r2SCAN predicts that tetragonal Ba$_2$IrO$_4$ (I4/mmm) has an a of 4.023 Å, a c of 13.35 Å, a volumetric mass density of 8.161 g/cc, an average distance from each atom to its closest neighbor of 2.215 Å, a shortest O–X distance (X in the first shell) of 2.011 Å and a maximum first-shell O–neighbour separation r$_{max}$ of 2.071 Å. Experiment gives it a = 4.03, c = 13.333 Å (K2NiF4-type layered perovskite, tetragonal).
r2SCAN gives cubic perovskite F$_3$KNi an a of 3.994 Å, a volumetric mass density of 4.035 g/cc and an average distance from each atom to its closest neighbor of 2.162 Å. Measurements on it find a = 4.018 Å (cubic perovskite) and a density of 3.986 g/cm³ (cubic perovskite, 298 K, X-ray density).
r2SCAN gives orthorhombic NiPb$_2$Sr (Cmcm) (under 4.5 GPa pressure) an a of 4.627 Å, a lattice constant b of 18.43 Å, a c of 4.657 Å, a volumetric mass density of 9.376 g/cc, an average distance from each atom to its closest neighbor of 2.764 Å and a shortest Sr–X distance (X in the first shell) of 3.462 Å.
r2SCAN predicts that monoclinic N$_2$TiZr (C2/m) (-3% axial strain in the [100] direction) has an a of 10.07 Å, a lattice constant b of 3.160 Å, a c of 5.485 Å, a volumetric mass density of 6.450 g/cc, an average distance from each atom to its closest neighbor of 2.155 Å and a shortest Ti–X distance (X in the first shell) of 2.123 Å.
r2SCAN+D3(BJ) predicts that monoclinic HfSe$_8$TaZr$_2$ (P2/m) (+2.4% axial strain in the [100] direction) has an a of 6.560 Å, a lattice constant b of 3.674 Å, a c of 12.34 Å, a volumetric mass density of 6.555 g/cc, an average distance from each atom to its closest neighbor of 2.647 Å and a shortest Se–X distance (X in the first shell) of 2.621 Å.
HSE06+D3 gives Ga7AlTeSe7 (P3m1) an a of 3.798 Å, a c of 33.11 Å, a volumetric mass density of 4.799 g/cc, an average distance from each atom to its closest neighbor of 2.467 Å, a shortest Te–X distance (X in the first shell) of 2.592 Å and a maximum first-shell Te–neighbour separation r$_{max}$ of 2.592 Å.
r2SCAN gives W6Si3C2N (P2) (+0.5% biaxial strain in the (001) plane) an a of 4.140 Å, a lattice constant b of 6.168 Å, a c of 6.357 Å, a volumetric mass density of 12.96 g/cc, an average distance from each atom to its closest neighbor of 2.277 Å and a shortest C–X distance (X in the first shell) of 2.174 Å.
r2SCAN gives Sc2Cr2CSi2 (C2/m) (at 12 GPa) an a of 10.10 Å, a lattice constant b of 3.401 Å, a c of 6.545 Å, a volumetric mass density of 4.679 g/cc, an average distance from each atom to its closest neighbor of 2.118 Å and a shortest Cr–X distance (X in the first shell) of 1.849 Å.
r2SCAN+D3(BJ) gives C5H6IN3O2 (P212121) (at 1 GPa) an a of 6.635 Å, a lattice constant b of 8.560 Å, a c of 13.52 Å, a volumetric mass density of 2.310 g/cc, an average distance from each atom to its closest neighbor of 1.200 Å and a shortest O–X distance (X in the first shell) of 1.230 Å. Experiment gives C5H6IN3O2 (P212121) a = 6.702, b = 9.243, c = 13.476 Å (single crystal, 173 K, single-crystal X-ray diffraction, on the paper's own axes).
r2SCAN predicts that ScZr5 (Cm) (at 0.5 GPa) has an a of 11.69 Å, a lattice constant b of 3.242 Å, a c of 7.625 Å, a volumetric mass density of 5.920 g/cc, an average distance from each atom to its closest neighbor of 3.157 Å and a shortest Sc–X distance (X in the first shell) of 3.158 Å.
r2SCAN gives rhombohedral As$_8$Ga$_5$In$_3$ (R3m) (under 2 GPa pressure) an a of 4.082 Å, a c of 80.38 Å, a volumetric mass density of 5.549 g/cc, an average distance from each atom to its closest neighbor of 2.469 Å, a shortest Ga–X distance (X in the first shell) of 2.422 Å and a maximum first-shell Ga–neighbour separation r$_{max}$ of 2.478 Å.
r2SCAN predicts that Ti2Co2Al (Immm) has an a of 4.052 Å, a lattice constant b of 4.998 Å, a c of 6.715 Å, a volumetric mass density of 5.876 g/cc and an average distance from each atom to its closest neighbor of 2.368 Å.
r2SCAN gives Sc4SiGeS2 (P2/m) an a of 6.528 Å, a lattice constant b of 3.770 Å, a c of 6.675 Å, a volumetric mass density of 3.686 g/cc, an average distance from each atom to its closest neighbor of 2.684 Å and a β (conventional cell) of 109.0 degrees.
HSE06 gives tetragonal HfRb$_4$Se$_4$ (I$\bar{4}$2m) an a of 8.113 Å, a volumetric mass density of 3.031 g/cc, an average distance from each atom to its closest neighbor of 2.885 Å, a shortest Hf–X distance (X in the first shell) of 2.520 Å and a maximum first-shell Hf–neighbour separation r$_{max}$ of 2.520 Å.
r2SCAN predicts that rhombohedral In$_2$O$_6$SnSr (R$\bar{3}$) has an a of 5.544 Å, a c of 17.65 Å, a volumetric mass density of 5.642 g/cc and an average distance from each atom to its closest neighbor of 2.149 Å.
PBEsol predicts that CsRb3Cu2Sn2 (Pm) has an a of 6.206 Å, a lattice constant b of 6.721 Å, a c of 7.969 Å, a volumetric mass density of 4.086 g/cc, an average distance from each atom to its closest neighbor of 3.070 Å and a β (conventional cell) of 112.9 degrees.
r2SCAN predicts that orthorhombic Al$_3$Hf$_2$Zn$_3$ (Pmmm) has an a of 4.022 Å, a lattice constant b of 4.032 Å, a c of 7.996 Å, a volumetric mass density of 8.119 g/cc and an average distance from each atom to its closest neighbor of 2.827 Å.
HSE06 predicts that LiTaO3 (Pnma) has an a of 5.066 Å, a lattice constant b of 8.705 Å, a c of 4.694 Å, a volumetric mass density of 7.568 g/cc, an average distance from each atom to its closest neighbor of 1.928 Å and a shortest O–X distance (X in the first shell) of 1.901 Å. Experimentally, LiTaO3 (R3c) has a density of 7.4 g/cm³ (single crystal).
HSE06 predicts that paratellurite (O$_2$Te) (-1% axial strain in the [001] direction) has an a of 4.871 Å, a c of 7.609 Å, a volumetric mass density of 5.871 g/cc, an average distance from each atom to its closest neighbor of 1.871 Å, a shortest O–X distance (X in the first shell) of 1.871 Å and a maximum first-shell O–neighbour separation r$_{max}$ of 2.115 Å. Experimentally, unstrained O2Te (P41212) has a density of 5.75 g/cm³. Experimentally, unstrained O2Te (tetragonal, distorted rutile, P41212) has a = 4.805, c = 7.609 Å.
r2SCAN gives Al3B3Sb4As2 (P3m1) (-0.8% biaxial strain in the (0001) plane) an a of 3.891 Å, a c of 19.73 Å, a volumetric mass density of 4.817 g/cc, an average distance from each atom to its closest neighbor of 2.336 Å, a shortest Al–X distance (X in the first shell) of 2.417 Å and a maximum first-shell Al–neighbour separation r$_{max}$ of 2.669 Å.
r2SCAN predicts that tetragonal BaCdFSb (P4/nmm) has an a of 4.617 Å, a c of 9.787 Å, a volumetric mass density of 6.217 g/cc and an average distance from each atom to its closest neighbor of 2.810 Å. In the lab, it shows a = 4.579, c = 9.74 Å (200 K, diffraction).
r2SCAN+rVV10 gives Hf3SSe3Te2 (Cm) (-1.5% uniaxial strain along [010]) an a of 14.44 Å, a lattice constant b of 3.749 Å, a c of 9.301 Å, a volumetric mass density of 7.337 g/cc, an average distance from each atom to its closest neighbor of 2.659 Å and a shortest S–X distance (X in the first shell) of 2.523 Å.
r2SCAN+D3(BJ) predicts that triclinic C$_{28}$H$_{24}$N$_2$O$_4$S$_4$ (P$\bar{1}$) (under 2 GPa pressure) has an a of 4.525 Å, a lattice constant b of 10.65 Å, a c of 12.25 Å, a volumetric mass density of 1.713 g/cc, an average distance from each atom to its closest neighbor of 1.201 Å and a shortest C–X distance (X in the first shell) of 1.078 Å.
r2SCAN+D3(BJ) gives AgAuS2 (C2/m) (+2.25% biaxial strain in the (010) plane) an a of 7.710 Å, a lattice constant b of 3.484 Å, a c of 6.722 Å, a volumetric mass density of 7.399 g/cc, an average distance from each atom to its closest neighbor of 2.389 Å and a shortest Au–X distance (X in the first shell) of 2.370 Å.
r2SCAN predicts that In6N2P3Sb (Pm) has an a of 5.686 Å, a lattice constant b of 3.985 Å, a c of 12.26 Å, a volumetric mass density of 5.570 g/cc, an average distance from each atom to its closest neighbor of 2.364 Å and a β (conventional cell) of 90.30 degrees.
r2SCAN predicts that RbTiSe2 (C2/c) has an a of 7.691 Å, a lattice constant b of 12.32 Å, a c of 6.089 Å, a volumetric mass density of 3.668 g/cc, an average distance from each atom to its closest neighbor of 2.757 Å and a β (conventional cell) of 114.0 degrees.
r2SCAN gives Ti3C2 (R-3m) (at 5 GPa) an a of 3.050 Å, a c of 21.91 Å, a volumetric mass density of 4.731 g/cc, an average distance from each atom to its closest neighbor of 2.094 Å and a mean distance between the Ti site and its first-shell neighbors of 2.126 Å.
r2SCAN+D3(BJ) predicts that monoclinic C$_{14}$H$_{10}$N$_4$S$_4$ (C2/m) (-3.6% axial strain in the [001] direction) has an a of 27.84 Å, a lattice constant b of 3.247 Å, a c of 7.652 Å, a volumetric mass density of 1.763 g/cc, an average distance from each atom to its closest neighbor of 1.202 Å and a shortest H–X distance (X in the first shell) of 1.020 Å.
HSE06 predicts that hexagonal N$_8$Pb$_3$Si$_3$ (P$\bar{6}$) (biaxially strained by -1.6% in the (0001) plane) has an a of 8.211 Å, a c of 3.202 Å, a volumetric mass density of 7.266 g/cc, an average distance from each atom to its closest neighbor of 1.833 Å, a shortest Pb–X distance (X in the first shell) of 2.064 Å and a maximum first-shell Pb–neighbour separation r$_{max}$ of 2.196 Å.
r2SCAN+D3(BJ) gives trigonal Mo$_2$Se$_8$TiW (P3m1) (+2.4% axial strain in the [11$\bar{2}$0] direction) an a of 3.344 Å, a c of 25.78 Å, a volumetric mass density of 6.918 g/cc, an average distance from each atom to its closest neighbor of 2.527 Å, a shortest Mo–X distance (X in the first shell) of 2.525 Å and a maximum first-shell Mo–neighbour separation r$_{max}$ of 2.547 Å.
r2SCAN predicts that tetragonal B$_2$CRh$_2$Y (I4/mmm) (under 10 GPa pressure) has an a of 3.715 Å, a c of 10.20 Å, a volumetric mass density of 7.746 g/cc, an average distance from each atom to its closest neighbor of 1.892 Å, a shortest Rh–X distance (X in the first shell) of 2.145 Å and a maximum first-shell Rh–neighbour separation r$_{max}$ of 2.145 Å.
r2SCAN predicts that orthorhombic AgIr$_2$Mo$_4$Pt (Pmm2) has an a of 2.753 Å, a lattice constant b of 4.475 Å, a c of 9.829 Å, a volumetric mass density of 14.69 g/cc, an average distance from each atom to its closest neighbor of 2.743 Å and a shortest Mo–X distance (X in the first shell) of 2.729 Å.